Calculated properties

ScVB₄ (space group P6/mmm) by phonons alone in r2SCAN, at 300 K → electronic mean free path ℓ at room temperature calculated with r²SCAN 18.0 nm
PbB₆ (space group Pm3̄m) by r²SCAN → formation energy per atom 0.09 eV per atom
Sc2InS4 (space group C2/m) by r2SCAN, quasi-harmonic to first order → αV/3 at room temperature (r2SCAN) 6.9 ppm/°C, average linear thermal expansion coefficient from 300 to 1000 K calculated with r2SCAN 7.6 ppm/°C, average Grüneisen parameter at room temperature (r2SCAN) 0.39, αV BT (300 K, r²SCAN) 0.62 MPa/K
Sc₂NbC₂Se (space group P3̄m1) by r²SCAN → mean atomic volume 14.2 Å³ per atom
La₃Re₅O₂₂ (space group R3̄) by r2SCAN0 → ε∞ 3.20, frequency of the softest optical mode at the Brillouin-zone center -68 cm^-1, frequency of the highest optical mode at the Γ point (LO–TO splitting included) 1149 cm^-1
Ba₈In₈O₁₉ (space group Cm), (1 3 1̄) face by r²SCAN (remark: may be polar) → specific surface energy 0.99 J/m²
LaAlN₂ (space group P2₁2₁2₁) by r²SCAN → theoretical density 5.47 g/cm^3, cohesive energy Ec 5.78 eV per atom
tetragonal SrTiO₃ by HSE06 → calculated band gap 3.39 eV [observed: band gap = 3.25 eV (perovskite, single crystal, 8 K, time-gated photoluminescence)]
Co₂Ga₂TiO₈ (space group C2/m) by r2SCAN+U → mean atomic volume 10.5 Å³ per atom
Mn₄Al₄Si₃ (space group I4/mmm) by r²SCAN → mean atomic volume 12.2 Å³ per atom
Dy2Pd2Pb (space group P4/mbm) by phonons alone in r2SCAN, at 300 K → electronic mean free path ℓ at room temperature calculated with r²SCAN 6.3 nm
ScBeCH (space group R3̄m) by rev-vdW-DF2 → mean atomic volume 9.1 Å³ per atom
K14TlY10Sc5S30 (space group C2/m), gap: HSE06, wavelength: 193, period: 100, width: 30, height: 150 by r2SCAN with the gap of HSE06, with independent particles → film refractive index at 193 nm 2.18, k (film, λ = 193 nm) 1.18
Ag₈BrCl (space group P4/nmm) by r²SCAN → width of the spectral range with hyperbolic behavior 0.77 eV, chroma 28, perceptual lightness L* 84, CIELAB a* 1, b* (yellowness/blueness) 28, lowest plasma energy ħω_p over all polarisations 0.06 eV
MgZn₃Sb₄ (space group P2₁), temperature: 600, bands: hse06, carriers: holes, doping: 19 by perturbation theory (r2SCAN) → optical dielectric constant (AMSET input) 19.1
GaAsO₄ (space group Cmmm) by DD-r2SCANH with spin-orbit coupling → calculated band gap 3.88 eV
LiTiZn₂ (space group Fm3̄m) by GGA-PBEsol → magnetization M 0.00 μB/atom
SrMg2Pd2 (space group I4/mmm) by r²SCAN → mean atomic volume 22.1 Å³ per atom
Lu2Hf5N8 (space group I4/mmm) by r²SCAN → modulus of rigidity 170 GPa, Young's modulus 408 GPa
GeSi₇C₈ (space group P4̄m2) by HSE06 → formation energy per atom -0.19 eV per atom
Zn6Mn5Ge3N14 (space group P1) by r²SCAN → compression modulus 166 GPa
Er₂HfS₅ (space group Pbam) by r2SCAN+rVV10 (remark: 4f levels left out) → calculated band gap 0.61 eV
W3MoReC5 (space group Pm) by r2SCAN, with independent particles → k (film, λ = 365 nm) 2.55, film refractive index at 365 nm 4.12
Ca₃Cu₅O₈ (space group P4/mmm) by r2SCAN+U → calculated smallest direct band-gap energy Eg,dir 0.80 eV
ScHfC2 (space group R-3m) by r²SCAN → modulus of rigidity 128 GPa, Young's modulus 315 GPa
Mg₂Mo₃O₈ (space group P6₃mc), temperature: 300 by r²SCAN → lattice contribution to the thermal conductivity at room temperature, maximized over direction (Boltzmann equation, r2SCAN functional) 22.41 W m-1 K-1, direction-averaged phonon thermal conductivity of the isotopically pure crystal at room temperature from the Boltzmann transport equation with r2SCAN 19.94 W m-1 K-1, Γ_4ph/Γ_total of heat-carrying phonons at room temperature (r2SCAN, BTE) 1.8 %, phonon mean free path at 50% cumulative lattice thermal conductivity at room temperature (BTE, r2SCAN) 77.2 nm, lattice thermal conductivity κa at room temperature from r2SCAN BTE calculations 22.41 W m-1 K-1, lattice thermal conductivity along the b axis at room temperature (BTE, r2SCAN) 22.41 W m-1 K-1
Pt₃Ge₂Sb (space group P2₁) by r²SCAN → formation energy per atom -0.43 eV per atom
Cs2W3Mo3Te3Se3 (space group P-6) by r2SCAN+rVV10 → compression modulus 33 GPa
TiSiSe (space group P4/nmm) by HSE06 → calculated band gap 0.00 eV
CuAuAl₂Te₄ (space group I4̄), temperature: 600, bands: hse06, carriers: electrons, doping: 19 by strained cells' levels (r2SCAN, without spin-orbit coupling) → CBM deformation potential E_def 6.9 eV
NaRhPdSb (space group P4/nmm) by GGA-PBEsol → modulus of rigidity 40 GPa, Young's modulus 108 GPa
CmScRh2 (space group P4/mmm) by GGA-PBEsol → intrinsic (phonon-limited) resistivity along the easy transport direction at room temperature 11.99 micro-ohm cm, magnitude of the mean phonon-limited current spin polarization 0.00 %, max. current spin polarization P_max over all directions (e–ph scattering only) 0.00 %